| Formula | Symmetry | Case | lab value | Theory | Remark | Result |
|---|---|---|---|---|---|---|
| In$_{2}$ScAlO$_{6}$ | P$\bar{6}$m2, #187 | - | - | GGA-PBEsol | - | a-axis length 3.358 Å; lattice parameter c 12.13 Å |
| ZrNiAl | P$\bar{6}$2m, #189 | - | - | r²SCAN | - | density of states N(E) averaged over approximately E$_{F}$ ± 0.4 eV 0.500 states/eV per atom |
| Nb$_{4}$CN$_{2}$ | I$\bar{4}$m2, #119 | (100) surface, 4.4-Å-thick slab | - | GGA-PBEsol | - | density of states N(E) averaged over approximately E$_{F}$ ± 0.2 eV 0.612 states/eV per atom |
| TiVMn$_{2}$B$_{2}$ | Fmm2, #42 | - | - | GGA-PBE | - | net magnetization 0.06 Bohr magnetons per atom |
| rock-salt KCl | Fm-3m | (110) surface, 20.3 Å film | KCl (Fm-3m): electron affinity = 0.38 eV (single crystal, additively coloured crystal with K colloids, 300-450 C, assuming metal work function 2.2 eV, electronic conductivity temperature dependence) | GGA-PBE | - | electron affinity χ 1.43 eV |
| GeSi$_{2}$ | Imm2, #44 | neutral Ge-on-Si antisite (Ge$_{\mathrm{Si}}$) (next to 4 Si), simulation box of 30 atoms | - | r²SCAN | - | average outward relaxation of the first-neighbor shell around the defect 0.035 Å; maximum change in position of a host atom 0.036 Å |
| ordered Sn$_{0.25}$Ge$_{0.25}$Si$_{0.5}$O$_{2}$ | Pm, #6 | - | - | HSE06@PBE | - | calculated band gap 4.20 eV |
| Al$_{6}$P$_{2}$Sb$_{3}$As | Cm, #8 | - | - | r²SCAN | - | CBM effective mass 0.34 m_e |
| FeSi-type chromium monosilicide | - | (001) surface, 6.8-Å-thick slab | - | r²SCAN | doubtful: it includes the strain energy of another functional's geometry | surface energy γ 2.22 J/m^2 |
| LiAlF4 | - | (110) film, about 9 Å thick, with Br for the outermost F | - | GGA-PBEsol | - | electron affinity χ 2.82 eV |
| L12 Fe$_{3}$Ni | - | (111) surface, 8.0-Å-thick slab | - | GGA-PBEsol | - | mean nearest-neighbour distance 2.467 Å; geometric slab thickness excluding atomic radii 6.178 Å; shortest interatomic contact 2.459 Å |
| anti-rutile dititanium nitride | - | (100) surface, 12.3-Å-thick slab | - | GGA-PBE | - | calculated band gap 0.00 eV |
| Ge$_{6}$Si | Cm, #8 | As dopant on a Si site (As$_{\mathrm{Si}}$) (site 2 of 2), substitution level 1/6 | - | GFN1-xTB (tight binding) | - | calculated HOMO-LUMO energy gap ΔE$_{HL}$ 0.000 eV |
| ZrN | P63/mmc | neutral N vacancy, under +0.8% of biaxial strain in the (0001) plane, 36-atom cell, Zr-rich | - | GGA-PBEsol | - | energy of formation -0.30 eV |
| ordered Sn$_{0.25}$Si$_{0.25}$Ge$_{0.5}$O$_{2}$ | Immm, #71 | - | - | optB88-vdW | - | CBM effective mass 0.25 m_e |
| TiNbCN | I$\bar{4}$m2, #119 | - | - | GGA-PBE | - | density of states N(E) averaged over approximately E$_{F}$ ± 0.4 eV 0.351 states/eV per atom |
| AgTiGe | P-62m | - | - | GGA-PBE | - | volume per atom 17.0 A^3/atom |
| MgSb$_{2}$ | P2$_{1}$/m, #11 | (010) surface, 4.0-Å-thick slab | - | PET-MAD-S 1.6 (machine-learned potential) | - | surface energy γ 0.30 J/m^2 |
| CoPtGeSi | Pmn2$_{1}$, #31 | (100) surface, 3.5-Å-thick slab | - | GGA-PBEsol | - | surface energy γ 1.58 J/m^2 |
| ZrTa$_{5}$C$_{6}$ | P$\bar{3}$m1, #164 | - | - | PET-OMat-S (machine-learned potential) | - | bulk modulus B$_{0}$ 292 GPa |
| PbSb2O6-type calcium metaantimonate | - | N dopant on an O site (N$_{\mathrm{O}}$), 16.7% N-doped | undoped CaSb2O6 (P-31m): band gap = 5.0 eV (powder, optical) | HSE06+D4 | - | calculated largest energy gap near the Fermi level 2.954 eV; calculated HOMO-LUMO energy gap ΔE$_{HL}$ 2.954 eV; net μ$_{spin}$ per cell 1 μ_B; largest local magnetic moment (spin contribution) 0.714 μ_B |
| rock-salt manganese(II) oxide | - | (110) surface, 9.4-Å-thick slab | - | GGA-PBE | not the ground state | mean nearest-neighbour distance 2.131 Å; geometric slab thickness excluding atomic radii 7.658 Å; shortest interatomic contact 2.043 Å |
| TaSn2S5Se | Cm | - | - | DFT-LDA | - | density of states N(E) averaged over approximately E$_{F}$ ± 0.2 eV 0.214 states/eV per atom |
| SnPt$_{2}$S$_{3}$Se$_{3}$ | P3m1, #156 | neutral vacancy on the Pt sublattice (V$_{\mathrm{Pt}}$) (next to 6 S), vs. pure elements, 36 atoms/cell | - | MACE-MPA-0+D3(BJ) (machine-learned potential) | - | energy of formation 3.54 eV |